Computed values

Calculations on CrGa (space group I-4m2) with PBEsol yield a lattice parameter along the a axis of 3.546 Å, a unit-cell parameter c of 18.14 Å, a calculated density of 7.092 g/cm^3 and an average nearest-neighbor distance ⟨d_NN⟩ of 2.477 Å.
With r2SCAN, we obtain for ordered TaW₀.₈Mo₀.₂ (space group P4/mmm, No. 123) (uniaxial strain ε = -1.5% along [110]) a lattice parameter along the a axis of 3.211 Å, a unit-cell parameter c of 16.19 Å, a calculated density of 17.27 g/cm^3, an average nearest-neighbor distance ⟨d_NN⟩ of 2.766 Å, a shortest W nearest-neighbour distance of 2.767 Å and a distance from W to its farthest first-shell neighbor of 2.814 Å.
With HSE06, we obtain for AgInS₂ (silver indium disulfide) (space group R3̄m, No. 166) (under 16 GPa) a lattice parameter along the a axis of 3.618 Å, a unit-cell parameter c of 18.25 Å, a calculated density of 6.908 g/cm^3, an average nearest-neighbor distance ⟨d_NN⟩ of 2.566 Å, a shortest S nearest-neighbour distance of 2.547 Å and a distance from S to its farthest first-shell neighbor of 2.621 Å. Experiment gives AgInS2 (chalcopyrite, I-42d) at ambient pressure a density of 4.97 g/cm³. Experiment gives AgInS2 (R-3m) at ambient pressure a = 3.76, c = 19.364 Å (diffraction).
Calculations on Fe₃B (triiron boride) (space group Pnma, No. 62) with PBEsol yield a lattice parameter along the a axis of 5.245 Å, a lattice constant b of 6.522 Å, a unit-cell parameter c of 4.320 Å, a calculated density of 8.016 g/cm^3, an average nearest-neighbor distance ⟨d_NN⟩ of 2.044 Å and a shortest B nearest-neighbour distance of 2.031 Å. Measurements on it find a = 5.43, b = 6.66, c = 4.45 Å (polycrystal, X-ray and electron diffraction, on the paper's own axes). Measurements on Fe3B (tetragonal, I-4) find a density of 7.3 g/cm³.
With r2SCAN, we obtain for HfTiZr2O2 (space group Pm) (Pm order with 46% unlike pairs) a lattice parameter along the a axis of 5.120 Å, a lattice constant b of 3.184 Å, a unit-cell parameter c of 5.495 Å, a calculated density of 8.173 g/cm^3 and an average nearest-neighbor distance ⟨d_NN⟩ of 2.243 Å.
Calculations on KAu2PSe4 (space group I222) with r2SCAN yield a lattice parameter along the a axis of 6.442 Å, a lattice constant b of 8.272 Å, a unit-cell parameter c of 8.548 Å, a calculated density of 5.686 g/cm^3 and an average nearest-neighbor distance ⟨d_NN⟩ of 2.447 Å.
Calculations on Ti₃MoAlCo (space group Amm2, No. 38) with r2SCAN yield a lattice parameter along the a axis of 6.141 Å, a lattice constant b of 4.455 Å, a unit-cell parameter c of 13.31 Å, a calculated density of 5.936 g/cm^3 and an average nearest-neighbor distance ⟨d_NN⟩ of 2.648 Å.
With r2SCAN, we obtain for ordered Hf₁.₅Zr₁.₅N (space group R32, No. 155) (under 3 GPa) a lattice parameter along the a axis of 5.570 Å, a unit-cell parameter c of 15.55 Å, a calculated density of 9.985 g/cm^3, an average nearest-neighbor distance ⟨d_NN⟩ of 2.230 Å, a shortest Hf nearest-neighbour distance of 2.209 Å and a distance from Hf to its farthest first-shell neighbor of 2.209 Å.
With HSE06+D3, we obtain for C₆H₁₆Al₂Cl₄N₂ (space group P1̄, No. 2) (uniaxial strain ε = +0.5% along [010]) a lattice parameter along the a axis of 6.742 Å, a lattice constant b of 7.364 Å, a unit-cell parameter c of 8.087 Å, a calculated density of 1.507 g/cm^3, an average nearest-neighbor distance ⟨d_NN⟩ of 1.309 Å and a shortest Cl nearest-neighbour distance of 2.113 Å.
With PBEsol, we obtain for Pt₄NiGa (space group Cmmm, No. 65) (FM ordering) a lattice parameter along the a axis of 3.902 Å, a lattice constant b of 11.12 Å, a unit-cell parameter c of 3.874 Å, a calculated density of 17.96 g/cm^3 and an average nearest-neighbor distance ⟨d_NN⟩ of 2.612 Å.
With PBEsol, we obtain for Fe₄Pd₃Ni (space group I4/mmm, No. 139) (ε_biax = +1.6% in the (001) plane) a lattice parameter along the a axis of 3.759 Å, a unit-cell parameter c of 14.51 Å, a calculated density of 9.745 g/cm^3, an average nearest-neighbor distance ⟨d_NN⟩ of 2.595 Å, a shortest Pd nearest-neighbour distance of 2.578 Å and a distance from Pd to its farthest first-shell neighbor of 2.658 Å.
Calculations on TaWIr3Co3 (space group Amm2) with r2SCAN yield a lattice parameter along the a axis of 4.316 Å, a lattice constant b of 5.404 Å, a unit-cell parameter c of 9.209 Å, a calculated density of 17.29 g/cm^3, an average nearest-neighbor distance ⟨d_NN⟩ of 2.602 Å and a shortest W nearest-neighbour distance of 2.576 Å.
With PBEsol, we obtain for NiPd₂Fe (space group P4/mmm, No. 123) (ε_biax = +1% in the (001) plane) a lattice parameter along the a axis of 3.812 Å, a unit-cell parameter c of 3.584 Å, a calculated density of 10.44 g/cm^3, an average nearest-neighbor distance ⟨d_NN⟩ of 2.616 Å, a shortest Fe nearest-neighbour distance of 2.616 Å and a distance from Fe to its farthest first-shell neighbor of 2.696 Å.
Calculations on Hf3TiN2 (space group Amm2) (-0.5% biaxial strain in the (001) plane) with r2SCAN yield a lattice parameter along the a axis of 3.177 Å, a lattice constant b of 7.476 Å, a unit-cell parameter c of 7.293 Å, a calculated density of 11.72 g/cm^3, an average nearest-neighbor distance ⟨d_NN⟩ of 2.160 Å and a shortest Ti nearest-neighbour distance of 2.107 Å.
With PBEsol, we obtain for RbErS₂ (space group R3̄m, No. 166) (under 2 GPa) a lattice parameter along the a axis of 3.950 Å, a unit-cell parameter c of 22.27 Å, a calculated density of 5.246 g/cm^3, an average nearest-neighbor distance ⟨d_NN⟩ of 2.827 Å, a shortest Er nearest-neighbour distance of 2.696 Å and a distance from Er to its farthest first-shell neighbor of 2.696 Å. Experiment gives RbErS2 (R-3m) at ambient pressure a = 4.026, c = 22.802 Å.
With r2SCAN, we obtain for Ti₃Nb₃Ge₄ (space group Amm2, No. 38) (ε_biax = -1% in the (001) plane) a lattice parameter along the a axis of 3.474 Å, a lattice constant b of 9.515 Å, a unit-cell parameter c of 9.737 Å, a calculated density of 7.356 g/cm^3, an average nearest-neighbor distance ⟨d_NN⟩ of 2.571 Å and a shortest Nb nearest-neighbour distance of 2.628 Å.
Calculations on Cs₂HgSe₂ (space group C2/m, No. 12) (ε_biax = -1.2% in the (001) plane) with PBEsol yield a lattice parameter along the a axis of 15.72 Å, a lattice constant b of 5.545 Å, a unit-cell parameter c of 4.761 Å, a calculated density of 4.997 g/cm^3, an average nearest-neighbor distance ⟨d_NN⟩ of 2.919 Å and a shortest Hg nearest-neighbour distance of 2.429 Å.
With PBEsol, we obtain for Hf₂Mn₄Al₃ (space group P3̄m1, No. 164) (spin-paired calculation) a lattice parameter along the a axis of 4.265 Å, a unit-cell parameter c of 7.849 Å, a calculated density of 8.831 g/cm^3 and an average nearest-neighbor distance ⟨d_NN⟩ of 2.453 Å.
Calculations on Ca₂Co₂CuO₅ (space group Amm2, No. 38) (ε_biax = +1% in the (001) plane) with r2SCAN yield a lattice parameter along the a axis of 3.236 Å, a lattice constant b of 3.862 Å, a unit-cell parameter c of 19.09 Å, a calculated density of 4.755 g/cm^3, an average nearest-neighbor distance ⟨d_NN⟩ of 2.016 Å and a shortest Cu nearest-neighbour distance of 1.900 Å.
Calculations on In₄NAs₃ (space group P3m1, No. 156) (uniaxial strain ε = +1% along [0001]) with r2SCAN yield a lattice parameter along the a axis of 4.116 Å, a unit-cell parameter c of 13.72 Å, a calculated density of 5.760 g/cm^3, an average nearest-neighbor distance ⟨d_NN⟩ of 2.464 Å, a shortest N nearest-neighbour distance of 2.170 Å and a distance from N to its farthest first-shell neighbor of 2.430 Å.
Calculations on Sr3N2 (space group C2/m) (+1.5% uniaxial strain along [100]) with r2SCAN yield a lattice parameter along the a axis of 16.18 Å, a lattice constant b of 4.040 Å, a unit-cell parameter c of 10.03 Å, a calculated density of 4.501 g/cm^3, an average nearest-neighbor distance ⟨d_NN⟩ of 2.563 Å and a shortest N nearest-neighbour distance of 2.511 Å.
With HSE06, we obtain for rhombohedral silver bismuth diselenide (under 6 GPa) a lattice parameter along the a axis of 4.080 Å, a unit-cell parameter c of 19.02 Å, a calculated density of 8.624 g/cm^3, an average nearest-neighbor distance ⟨d_NN⟩ of 2.815 Å, a shortest Ag nearest-neighbour distance of 2.790 Å and a distance from Ag to its farthest first-shell neighbor of 2.790 Å. As measured, AgBiSe2 (P-3m1) at ambient pressure has a density of 7.95 g/cm³ (300 K, X-ray density). As measured, AgBiSe2 (R-3m) at ambient pressure has a = 4.165, c = 19.793 Å (diffraction).
With r2SCAN, we obtain for Ta₂IrAl₅ (space group C2/m, No. 12) (uniaxial strain ε = +1.2% along [010]) a lattice parameter along the a axis of 9.750 Å, a lattice constant b of 5.679 Å, a unit-cell parameter c of 5.516 Å, a calculated density of 9.031 g/cm^3, an average nearest-neighbor distance ⟨d_NN⟩ of 2.758 Å and a shortest Al nearest-neighbour distance of 2.758 Å.
With r2SCAN, we obtain for Nb₅W₄Co (space group P4/mmm, No. 123) (remark: not the ground state; doubtful) a lattice parameter along the a axis of 3.210 Å, a unit-cell parameter c of 15.86 Å, a calculated density of 12.80 g/cm^3, an average nearest-neighbor distance ⟨d_NN⟩ of 2.759 Å, a shortest W nearest-neighbour distance of 2.761 Å and a distance from W to its farthest first-shell neighbor of 3.262 Å.